Computed values

Compound; Symmetry; Case; Method; Remark; Result; experimental value
Li2AuTaTe4; Pma2; -; r²SCAN; -; net magnetic moment μ 0.00 μB per atom; -
ZrIr; Cmcm; -; r²SCAN; -; net magnetic moment μ 0.00 μB per atom; -
Ti3NbW2C6; C2/m; -; GGA-PBEsol; -; bulk elastic modulus 318 GPa; -
Nd2PdPtO5; P4_2/m; -; r²SCAN; 4f moments left out; net magnetic moment μ 0.00 μB per atom; -
Y3Zr9Pt9Au3Sb16; R3m; -; r²SCAN; -; V/N 24.8 Å^3/atom; -
Ti3VSi4; Pm; -; r²SCAN; -; ΔE_f -0.69 eV per atom; -
OsSiTe; P21/c; (21-1) surface; r2SCAN+rVV10; -; work function 4.74 eV; -
CsGeCl3; P21/c; -; HSE06, with r2SCAN's spin-orbit correction; -; calculated bandgap of the photodiode absorber 4.17 eV; -
magnesium bismuthide; I-42d; temperature: 900, bands: hse06, carriers: holes, doping: 19; phonons at Γ and the response to a field (r2SCAN); -; "DC dielectric constant specified in the AMSET settings 15.7; ħω_po 27 meV"; -
Ga6W11Te6S22; P-6; -; r2SCAN+rVV10, harmonic; -; "softest optical mode frequency at the Γ point (r2SCAN, negative for an unstable mode) -1 1/cm; highest Γ-point phonon frequency without LO-TO splitting (r2SCAN) 445 1/cm; lowest cell-doubling phonon frequency (r2SCAN, negative if imaginary) -1 1/cm; r²SCAN maximum phonon frequency ω_max 445 1/cm"; -
PtAuInBi; P3m1; -; r²SCAN; -; calculated energy band gap 0.00 eV; -
ZnBe3Te4; I2_12_12_1; -; r²SCAN; -; "ρ 5.20 g/cm³; energy relative to the most stable decomposition products 13 meV per atom; cohesive energy per atom 3.22 eV per atom"; -
GaCrVO4Cl; C2/m; -; r2SCAN+U; -; ΔE_f -2.08 eV per atom; -
MgBe4Se4S(11-20) slab; R3m; -; r2SCAN+rVV10; -; γ_surf 0.65 J m⁻²; -
Nb3W; Pmma; -; r²SCAN; -; net magnetic moment μ 0.00 μB per atom; -
BiScCl6; P-31c; -; Meep, on r2SCAN with the gap of HSE06; -; "wire-grid extinction ratio (ER) at λ = 193 nm 39.2 dB; optical transmission through the wire-grid polarizer (WGP) at 193 nm 29 %"; -
SbTe3; Im-3m; -; r2SCAN+rVV10; -; "ρ 6.68 g/cm³; energy relative to the most stable decomposition products 123 meV per atom; cohesive energy per atom 2.53 eV per atom; electronic DOS g(E_F) 0.53 per eV per atom"; -
Pd5Au2O8(011) slab; P2_1/c; -; r²SCAN; may be polar; γ_surf 1.13 J m⁻²; -
BeAlRhSe4; Imma; -; HSE; -; calculated energy band gap 1.27 eV; -
cubic SrNbO3; -; -; r²SCAN; -; "G-modulus 90 GPa; elastic modulus 234 GPa"; -
HfNb4N; P4/nmm; spin-orbit: if heavy; Eliashberg theory (on r2SCAN's linear response, with PBEsol's spin-orbit correction); -; "superconducting critical temperature T_c from the isotropic Eliashberg equations 11.0 K; superconducting transition temperature from anisotropic Eliashberg theory in r2SCAN, including any correction for spin-orbit coupling 11.1 K; electron-phonon mass enhancement parameter λ 1.04; α²F-weighted log-average phonon energy from r2SCAN, including any correction for SOC 14.9 meV; electronic heat capacity coefficient calculated with r2SCAN, after any correction for spin-orbit interaction 24.77 mJ/(mol K²); defect-free London length λ_L calculated with r2SCAN, including the spin-orbit correction if any 53 nm"; -
cobalt digermanide; Fm-3m; -; r²SCAN; -; net magnetic moment μ 0.00 μB per atom; -
Sr2PtAu(211) slab; Fm-3m; -; r2SCAN+rVV10; -; γ_surf 0.83 J m⁻²; -
molybdenum trioxide; I4/m; -; r2SCAN+U; -; V/N 13.2 Å^3/atom; MoO3 (Pnma): volume = 12.68 Å³/atom (diffraction)
Ti3Ru5B2; P4/mbm; -; r²SCAN; -; V/N 12.7 Å^3/atom; -
Sn3SbO8; Immm; -; r²SCAN; -; ΔE_f -1.70 eV per atom; -
MoS2; P63/mmc; carriers: holes; a model fitted to full electron-phonon transport (PBEsol, on bands fitted to HSE06's); -; optimal orientation-averaged p-type S²σ from a model fitted to full e-ph matrix elements 25 μW/(cm K²); -
WSi12P6; R-3; -; r²SCAN; -; "G-modulus 30 GPa; elastic modulus 79 GPa"; -
LiAgGe2Cl6; Pa-3; -; r²SCAN; -; calculated energy band gap 3.56 eV; -
KCu3S2(0001) slab; P-3m1; -; r2SCAN+rVV10; may be polar; γ_surf 0.75 J m⁻²; -
ordered Na2In0.5Ga1.5BiSb7; Pm; -; r2SCAN+rVV10; -; "ρ 5.66 g/cm³; energy relative to the most stable decomposition products 22 meV per atom; cohesive energy per atom 2.72 eV per atom"; -
ZrSn2O6; P4_2/mnm; temperature: 300, mass of: Zr, mass: 27.0; Boltzmann equation in PET-MAD, on a structure that the potential relaxed and DFT didn't, with Zr's mass set to 27; -; "relative coherence contribution to the lattice thermal conductivity at 300 K (BTE, machine-learned potential, mass of one element modified) 2.00 %; MLP-BTE ratio of four-phonon to total scattering for heat-conducting modes at T = 300 K, with the mass of one atomic species altered 4.0 %; κ-weighted median phonon MFP at 300 K with mass substitution on one element (Boltzmann transport, ML force field) 74.4 nm; phonon BTE thermal conductivity in the a direction at 300 K from an ML potential with a modified mass for one atomic species 23.50 W m⁻¹ K⁻¹; lattice thermal conductivity along the b axis at 300 K from the Boltzmann transport equation using a machine-learning potential with the atomic mass of one element changed 23.50 W m⁻¹ K⁻¹; lattice thermal conductivity along the c axis at 300 K (BTE, machine-learning potential) with the atomic mass of one element changed 24.24 W m⁻¹ K⁻¹"; -